Computed values

SnGeSe$_{2}$ [Pmmm] by SCAN+rVV10 -> calculated band gap 0.00 eV
BeCu$_{2}$PbSe$_{4}$ [Fmm2] by PBEsol+D3(BJ) -> density of states within about 0.4 eV of the Fermi energy 0.481 states/eV per atom
HfO$_{2}$ [P4$_{2}$/nmc] by GLLB-SC (remark: doubtful) -> reciprocal of the direction-averaged inverse hole effective mass 1.508 m_e
SrMgSi [Pnma] by vdW-DF-cx -> volume per atom 25.3 Å³/atom
Fe$_{5}$RhPt$_{2}$ [I4/mmm] by GGA-PBEsol -> net spin moment 1.82 μ_B/atom
Sc2CrPt9 [P4/mmm] by LAK (remark: doubtful: it includes the strain energy of another functional's geometry) -> formation energy from the elements -0.81 eV/atom
Mg$_{2}$ZnSe$_{2}$Te [I-4m2] by SevenNet-0 (machine-learned potential) -> formation energy from the elements -0.93 eV/atom
Hf2ZrCo3 [P4/mmm] by LDA (remark: doubtful) -> formation energy from the elements -0.39 eV/atom
AgNi$_{3}$Cu$_{3}$Al [R3m] by EAM (force field) -> K$_{0}$ 129 GPa
YSi2 [I41/amd], on the lattice of USi2 by PET-OMat-S (machine-learned potential) (remark: without LO-TO splitting) -> highest Γ-point phonon frequency 470 cm^-1
V$_{2}$InO$_{6}$ [C2/m], under biaxial strain of +0.75% in the (001) plane by PET-OMat-S (machine-learned potential) -> strain-induced change in total energy 1.128 meV atom⁻¹, mean biaxial stress (tension positive) 1.989 GPa
SrPtCuGe$_{2}$ [I-4m2] by MACE-MPA-0 (machine-learned potential) (remark: without LO-TO splitting) -> highest Γ-point phonon frequency 176 cm^-1
Lu$_{2}$BiO$_{2}$ [I4/mmm] by HSEsol -> density of states within about 0.2 eV of the Fermi energy 0.090 states/eV per atom
BaSrTl2I6 [R3], +4.5% uniaxial strain along [0001] by r²SCAN -> ⟨ε$_{⊥}$⟩ -1.731 %
SrFeCr$_{2}$O$_{8}$ [P-3m1], -1% strain applied along the [11-20] axis by LDA -> net spin moment 0.33 μ_B/atom
Nb$_{3}$B$_{4}$ [Immm], under biaxial strain of +0.8% in the (010) plane by GGA-PBEsol -> volume per atom 10.4 Å³/atom [experiment: unstrained Nb3B4 (Immm): volume = 10.97 Å³/atom (diffraction)]
Pb$_{2}$Zn$_{3}$Se$_{3}$Te$_{2}$ [R3m], under 1 GPa pressure by r²SCAN -> reciprocal of the direction-averaged inverse hole effective mass 0.440 m_e
1T-TiTe$_{2}$, -1% strain applied along the [11-20] axis by HISS -> calculated band gap 0.00 eV [experiment: unstrained TiTe2 (P-3m1): band gap = 0 eV (metallic, no gap)]
CaPb$_{2}$Te$_{3}$ [Immm], +1% axial strain along [010] at fixed cross-section by GGA-PBEsol -> electron band mass 0.15 m_e
Y$_{3}$InS$_{6}$ [Cmc2$_{1}$], -1.5% strain applied along the [100] axis by HSE -> calculated band gap 2.96 eV
CsCl-type CoSi [Pm-3m] by HSEsol -> calculated band gap 0.00 eV
Cs2NaVI6 [P-3m1] by GGA-PBEsol -> density of states within about 0.2 eV of the Fermi energy 0.704 states/eV per atom, spin polarization near E$_{F}$ 100 %, largest single-site spin moment (m$_{max}$) 1.930 μ_B
POCl$_{3}$ [Pmn2$_{1}$] by r²SCAN+D3(BJ) (remark: doubtful) -> reciprocal of the direction-averaged inverse hole effective mass 2.563 m_e
Ge2SeTe, sheet, +3% uniaxial strain along a shortest lattice vector by GGA-PBEsol -> electron band mass 0.10 m_e